PbSi5 [P3m1]
functional: GGA-PBEsol
atomic volume: 22.7 A^3/atom

Al4CaSi4Sr [P2/m], biaxial ε∥ = -2%, (001) plane
functional: GGA-PBE
atomic volume: 21.4 A^3/atom

Hf4WC5 [R-3m], +1% biaxial strain in the (0001) plane
functional: MACE-MPA-0 (machine-learned potential)
atomic volume: 12.2 A^3/atom

Ge2As2Te5 [P-3m1]
functional: rev-vdW-DF2
atomic volume: 27.6 A^3/atom

B2CuO6Pb2 [R-3m], at 12 gigapascals
functional: PET-OMat-S (machine-learned potential)
atomic volume: 10.8 A^3/atom

ordered Ti0.2Zr0.8O2 [I4/mmm]
functional: GGA-PBEsol
atomic volume: 10.5 A^3/atom

Au3Co3Fe2 [Pmmm]
functional: GGA-PBE
atomic volume: 13.9 A^3/atom

Cr3MnSi4 [R3], biaxial ε∥ = -1.6%, (0001) plane
functional: MACE-MPA-0 (machine-learned potential)
atomic volume: 12.2 A^3/atom

matlockite (ClFPb)
functional: GGA-PBEsol
atomic volume: 19.8 A^3/atom
lab value: volume 20.40 Å³/atom (diffraction)

MnSbS2Br [C2/m], no spin
functional: GGA-PBE
atomic volume: 20.7 A^3/atom
lab value: MnSbS2Br (C2/m): volume 23.38 Å³/atom (diffraction)

WC-type NW
functional: AM05
atomic volume: 10.1 A^3/atom
lab value: volume 10.23 Å³/atom (diffraction)

Hf2O8TiZr [I-4], biaxial ε∥ = +2.4%, (100) plane
functional: CHGNet 0.3.0+D3(BJ) (machine-learned potential)
atomic volume: 11.3 A^3/atom

ordered W0.5Mo0.5N [P63/mmc], biaxial ε∥ = -1.5%, (0001) plane
functional: GGA-PBE
atomic volume: 9.9 A^3/atom

KLaMg2O4 [P4/mmm], +3% biaxial strain in the (001) plane
functional: PET-OMat-S (machine-learned potential)
atomic volume: 15.8 A^3/atom

AsNb3P2 [Cm], Cm chemical order, 25% hetero-pairs
functional: GGA-PBE
atomic volume: 16.7 A^3/atom

CaCdO6Zn4 [Cm]
functional: GGA-PBE
atomic volume: 13.9 A^3/atom

Ti3Pt3GeSi2 [P-62m]
functional: GGA-PBE
atomic volume: 15.5 A^3/atom

NbRe5 [Cmmm]
functional: LDA
atomic volume: 14.9 A^3/atom

CsF9K2Mn2 [P-62c]
functional: PBE+U
atomic volume: 17.7 A^3/atom

TiNbAl4 [Amm2]
functional: GGA-PBEsol
atomic volume: 15.8 A^3/atom

HfMgZn4 [Pmma], -0.75% biaxial strain in the (001) plane
functional: PET-MAD-S 1.6 (machine-learned potential)
atomic volume: 15.9 A^3/atom

NiRu5Ta2Ti2 [P4mm], -3.6% uniaxial deformation along [100]
functional: GGA-PBEsol
atomic volume: 14.1 A^3/atom

Fe5MnNi6 [P4/mmm], biaxial ε∥ = -3%, (001) plane
functional: GGA-PBEsol
atomic volume: 10.4 A^3/atom